Calculated properties

Compound, Symmetry, Case, lab value, Functional, Remark, Result
delafossite CuScO2, R-3m, at 6 GPa, -, PBE, -, N(E) within ~0.2 eV of EF 1.051 states/eV per atom
YNbO4, P-4m2, -, -, SevenNet-0 (machine-learned potential), -, lowest ω_opt(Γ) (< 0 if imaginary) -140.0 cm-1
TaWCo6, P-6m2, -2% biaxial strain in the (10-10) plane, -, PBE, doubtful, N(E) within ~0.2 eV of EF 0.982 states/eV per atom; E_strained − E_unstrained 14.50 meV per atom
MoCoNiSi3, R3m, -0.8% (0001) biaxial strain, -, PBEsol, -, calculated electronic band gap 0.00 eV
ZrSn2S6, C2/m, -0.75% (001) biaxial strain, -, PBEsol, -, electron band mass 0.70 m_e
Al3P2As, P3m1, "biaxially strained by -2.4% in the (0001) plane, cell otherwise fixed", -, PBEsol, -, static dielectric constant κ 10.6
HfNb2CN2, P3m1, -, -, PET-OMAD-S (machine-learned potential), -, ΔHf -1.21 eV per atom
NbP, P-6m2, on the lattice of WP, unstrained NbP (I41md): bulk modulus = 207 GPa (synchrotron XRD in a diamond anvil cell), PET-OMAD-S (machine-learned potential), -, bulk elastic modulus 262 GPa
ZrPtSi2, Pmn2_1, +3% (001) biaxial strain, -, PBEsol, -, N(E) within ~0.2 eV of EF 0.298 states/eV per atom; E_strained − E_unstrained 24.26 meV per atom; mean biaxial stress (tension positive) 7.969 GPa
ordered K0.4Na0.6Cl, I4/mmm, -, -, PET-MAD-S 1.6 (machine-learned potential), -, ΔHf -2.13 eV per atom
NbMo3S4Se4, P3m1, -, -, GFN1-xTB (tight binding), doubtful: it relaxed to a cell whose proportions differ from the given one's by over 8%, N(E) within ~0.4 eV of EF 0.283 states/eV per atom
ordered Ge0.1Si0.9, I-4, -, -, GFN1-xTB (tight binding), -, bulk elastic modulus 82 GPa
ordered Hf0.75Zr0.25O2, Amm2, -0.8% uniaxial deformation along [100], -, PBEsol, -, distance from Zr to its farthest first-shell neighbor 2.078 Å; average lateral strain 0.278 %
cristobalite-type BAsO4, -, -1.5% (001) biaxial strain, -, HSE06@PBE, -, calculated electronic band gap 6.36 eV
LaLuO3, R-3c, -, -, r²SCAN, -, orientationally averaged effective hole mass (harmonic average) 0.971 m_e
Al3BN4, P-43m, +2.4% (001) biaxial strain, -, PET-OMat-S (machine-learned potential), -, atomic volume 9.6 Å^3/atom
ZrTiN2O, Cc, "biaxially strained by -3% in the (001) plane, cell otherwise fixed", -, HSE06+D3(BJ)-ATM, -, calculated Eg^dir 3.030 eV
quartz-type GeO2, -, -, highest zone-centre phonon = 960 cm⁻¹ (Raman), PBEsol, without LO-TO splitting, highest-frequency Γ mode without LO–TO splitting 903 cm-1
ordered Cd0.25Zn0.75S, P3m1, -, -, PBEsol, -, lowest ω_opt(Γ) (< 0 if imaginary) 40.67 cm-1
Li4TaBiNb2O12, R3, "+3% [0001] uniaxial strain, lateral dimensions fixed", -, PBEsol, -, mean nearest-neighbor separation 1.961 Å; minimum first-shell distance around Li 1.978 Å; distance from Li to its farthest first-shell neighbor 2.260 Å
Sc5Al2N7, R-3m, -, -, PBE, -, ΔHf -1.66 eV per atom
Ba2YGaTe5, Cmc2_1, "-3.6% [001] uniaxial strain, lateral dimensions fixed", -, LDA, doubtful, E_strained − E_unstrained 6.984 meV per atom
InP, -, -, volume = 25.41 Å³/atom (diffraction), GFN1-xTB (tight binding), -, atomic volume 26.7 Å^3/atom
AuMnAs, P4/nmm, -, -, r²SCAN+rVV10, not the ground state, net magnetization 0.00 μB per atom